Calculated properties

## Zn8TiSn15O40 (Cm, #8)
HSEsol results
volume: 12.6 Å³/atom

## CdAu2GeSe2S2 (C2)
r²SCAN+rVV10 results
volume: 23.5 Å³/atom

## rhenium monosilicide (P4/nmm, #129)
DFT-r2SCAN results
volume: 13.4 Å³/atom
measured: ReSi (P213): volume = 13.61 Å³/atom (diffraction)

## TiPdGe (Pnma, #62)
DFT-r2SCAN results
volume: 15.5 Å³/atom
measured: TiPdGe (P-62m): volume = 15.52 Å³/atom (293 K, diffraction)

## SmCrO3 (Pnma)
DFT-r2SCAN results
volume: 11.3 Å³/atom
measured: SmCrO3 (Pm-3m): volume = 11.50 Å³/atom (diffraction)

## Ni2VGa (Fm-3m, #225)
DFT-r2SCAN results
volume: 11.8 Å³/atom
measured: volume = 12.23 Å³/atom (diffraction)

## WIn3Al8Sb12 (P1, #1)
r²SCAN+rVV10 results
volume: 30.5 Å³/atom

## Lu6Al2C (Fm-3m)
r²SCAN+rVV10 results
volume: 22.4 Å³/atom

## Al10Ge2O19 (Cmc21, #36)
DFT-r2SCAN results
volume: 11.2 Å³/atom

## NbPt8 (I4/mmm, #139)
DFT-r2SCAN results
volume: 15.4 Å³/atom

## double perovskite barium zinc tungstate
DFT-HSE06 results
volume: 13.4 Å³/atom
measured: volume = 13.37 Å³/atom (diffraction)

## orthorhombic PtSi (Pnma)
DFT-r2SCAN results
volume: 15.1 Å³/atom
measured: volume = 14.79 Å³/atom (diffraction)

## Sc8VN6 (R-3, #148)
r²SCAN+rVV10 results
volume: 13.7 Å³/atom

## Cs12Pb11MgBr24Cl12 (C2/m, #12)
HSEsol results
volume: 35.6 Å³/atom

## Sc8C5 (R-3m, #166)
r²SCAN+rVV10 results
volume: 16.1 Å³/atom

## In2O(PO4) (P-1, #2)
DFT-r2SCAN results
volume: 12.5 Å³/atom
measured: volume = 12.28 Å³/atom (diffraction)

## Co4ZnSi3 (R3, #146)
DFT-r2SCAN results
volume: 11.0 Å³/atom

## ScIn2S4 (R-3m, #166)
rev-vdW-DF2 results
volume: 24.2 Å³/atom

## Ca3In2O6 (I4/mmm, #139)
DFT-HSE06 results
volume: 14.5 Å³/atom

## Mo2Al (P-3m1, #164)
DFT-r2SCAN results
volume: 15.3 Å³/atom

## magnesium phosphide (P-3m1, #164)
DFT-HSE06 results
volume: 19.4 Å³/atom
measured: Mg3P2 (Pn-3m): volume = 20.75 Å³/atom (diffraction)

## SrGa2(SeO3)4 (P-1)
DFT-HSE06 results
volume: 13.9 Å³/atom

## Ag4Si (I4/m)
DFT-r2SCAN results
volume: 16.8 Å³/atom

## titanium monofluoride (Fm-3m, #225)
DFT-r2SCAN results
volume: 13.0 Å³/atom

## In3GaO6 (Ia-3, #206)
DFT-r2SCAN results
volume: 12.3 Å³/atom

## bromellite (beryllium oxide)
r²SCAN+rVV10 results
volume: 6.8 Å³/atom
measured: volume = 6.90 Å³/atom (diffraction)

## NpNi4As2 (P42/mnm)
DFT-r2SCAN results
volume: 14.2 Å³/atom

## ZrFeGe2 (Pbam)
DFT-r2SCAN results
volume: 15.9 Å³/atom

## YAlGeO5 (Pbam, #55)
DFT-r2SCAN results
volume: 10.6 Å³/atom

## Pd8Sb3 (R-3c, #167)
DFT-r2SCAN results
volume: 16.7 Å³/atom
measured: volume = 16.37 Å³/atom (diffraction)

## Sc6Mg3O (R-3m, #166)
DFT-r2SCAN results
volume: 21.4 Å³/atom

## Cu16Ga15WSe24S8 (P1, #1)
DFT-r2SCAN results
volume: 21.0 Å³/atom